Simulation summary

When LuTaO4 (P2/c, no. 13) is calculated with DFT-PBE, the atomic volume is 12.7 Å3/atom. In the lab, LuTaO4 (P2/c) shows a volume of 11.92 Å³/atom (diffraction).
When NaCaBN2 (Cmcm, no. 63) is calculated with DFT (r2SCAN), the total magnetic moment per atom is 0.00 μB per atom.
We ran r2SCAN+rVV10 on KMgInSb2 (Pmc2_1, no. 26) and found that its total magnetic moment per atom is 0.00 μB per atom.
We ran DFT (r2SCAN) on LiLaAu4O8 (I-4, no. 82) and found that its volumetric mass density is 9.49 g/cm³, its E_compound − E_competing phases is -20 meV per atom and its cohesive energy E_c is 4.11 eV per atom.
We ran r2SCAN+rVV10 on GeF2 (Pnma, no. 62) and found that its atomic volume is 15.1 Å3/atom. Measurements on GeF2 (P212121) find a volume of 16.73 Å³/atom (diffraction).
We ran DD-r2SCANH with spin-orbit coupling on CsScSiO4 (F-43m) and found that its DD-r2SCANH minimum direct gap minus fundamental gap is 0.00 eV.
When ThUC2 (I4_1/amd, no. 141) is calculated with DFT (r2SCAN), the formation energy from the elements is -0.32 eV per atom.
When YReOs (P3m1, no. 156) is calculated with DFT (r2SCAN), the formation energy from the elements is -0.28 eV per atom.
When Na6Si2O7 (P1, no. 1) (treated as non-magnetic) is calculated with DFT (r2SCAN), the volumetric mass density is 2.65 g/cm³ and the cohesive energy E_c is 4.73 eV per atom.
We ran DFT (r2SCAN) on NaScS2 (R-3m, no. 166) and found that its elastic shear modulus is 39 GPa and its modulus of elasticity in tension is 95 GPa.
We ran DFT (r2SCAN) on Cu2BeO3 (I-4m2, no. 119) and found that its atomic volume is 9.4 Å3/atom.
When AgBiTeSe (R3m, no. 160) is calculated with hybrid DFT (HSE06), the formation energy from the elements is -0.25 eV per atom.
We ran r2SCAN+U on Mn3Cr2Si3O12 (Ia-3d) and found that its volumetric mass density is 4.43 g/cm³ and its E_compound − E_competing phases is 13 meV per atom.
We ran DFT (r2SCAN) on Cu2ZnAl3 (Cmcm, no. 63) and found that its total magnetic moment per atom is 0.00 μB per atom.
When Ba3CaP2Cl2 (Cm) is calculated with r2SCAN+rVV10, the volumetric mass density is 3.75 g/cm³, the E_compound − E_competing phases is 31 meV per atom and the cohesive energy E_c is 4.29 eV per atom.
We ran DFT (r2SCAN) on Li4TeO4 (C2/m, no. 12) and found that its volumetric mass density is 3.43 g/cm³, its E_compound − E_competing phases is 255 meV per atom and its cohesive energy E_c is 3.85 eV per atom.